DFT results

Within r2SCAN+D3(BJ), N substituting for O (next to 2 Cd and 2 Sn) in MgCd2Sn3O6 (P1) (1 in 12) is found to have a calculated widest band gap in the vicinity of the Fermi level of 1.457 eV and a calculated gap between the highest occupied and lowest unoccupied levels of 0.000 eV.
Within rVV10, Se substituting for O (2-fold site) in CuSiO3 (Pmma) (1 in 18) (remark: not the ground state) is found to have a calculated widest band gap in the vicinity of the Fermi level of 1.263 eV and a calculated gap between the highest occupied and lowest unoccupied levels of 0.259 eV. When undoped CuSiO3 (dehydrated dioptase, R-3) is measured, the band gap is 3.52 eV (powder, 300 K, UV-VIS reflectance).
Within r2SCAN+rVV10, the point defect Se_O in ilmenite-type NbLiO3 (1/24 substitution) (remark: doubtful: the cell isn't fully relaxed) is found to have a calculated widest band gap in the vicinity of the Fermi level of 2.823 eV and a calculated gap between the highest occupied and lowest unoccupied levels of 2.823 eV. Measurements on undoped NbLiO3 (R3c) find a band gap of 3.9 eV.
The neutral point defect O_i in A-type Pm2O3 (periodic cell with 30 atoms) was studied in DFT-HSE06 (remark: 4f levels left out), where its calculated widest band gap in the vicinity of the Fermi level equals 5.227 eV and its calculated gap between the highest occupied and lowest unoccupied levels equals 5.227 eV.
Within PBE0-1/3, the neutral point defect V_Mg in orthorhombic ordered Mg0.25Cd0.75O (Cmmm, #65) (periodic cell with 32 atoms) (remark: doubtful: the moment doesn't fit the electron count, so bands are partly filled on this k-mesh) is found to have a calculated widest band gap in the vicinity of the Fermi level of 1.730 eV, a calculated gap between the highest occupied and lowest unoccupied levels of 0.000 eV, a total magnetization of the cell of 1.5 μB and a highest spin moment of any atom of 0.139 μB.
Within DFT-HSE06, hexagonal GaInO3 (P63/mmc, #194) is found to have a calculated widest band gap in the vicinity of the Fermi level of 3.286 eV and a calculated gap between the highest occupied and lowest unoccupied levels of 3.286 eV. Measurements on GaInO3 (β-Ga2O3 type, C2/m) find a band gap of 3.3 eV (approximate).
fergusonite NbLuO4 was studied in DSH, where its calculated widest band gap in the vicinity of the Fermi level equals 6.242 eV and its calculated gap between the highest occupied and lowest unoccupied levels equals 6.242 eV.
The point defect In_Al in rhombohedral AlLaO3 (R-3c, #167) (1/8 substitution) was studied in DFT (LDA), where its calculated widest band gap in the vicinity of the Fermi level equals 4.083 eV and its calculated gap between the highest occupied and lowest unoccupied levels equals 4.083 eV. In experiments on undoped AlLaO3 (R-3c), the band gap is 5.6 eV (single crystal, optical measurement).